CaPb₄Te₅ (space group I4/mmm, tetragonal) by HLE16 => direction-averaged hole mass mh (harmonic mean) 0.254 mₑ
GaAlAs2 (space group R-3m) by SOGGA => E_f -0.12 eV atom⁻¹
Al₄N₂PAs (space group Pm, monoclinic) by PET-OMAD-S (machine-learned potential) => softest optical mode frequency at q = 0 (negative if unstable) 78.44 cm^-1
InS (space group R3̄m, rhombohedral), biaxial ε∥ = -1%, (0001) plane by r2SCAN+D3(BJ) (remark: without LO-TO splitting) => top zone-centre optical mode 304 cm^-1 [measured: unstrained InS (Pnnm): highest zone-centre phonon 317.6 cm⁻¹ (single crystal, 300 K, Raman scattering)]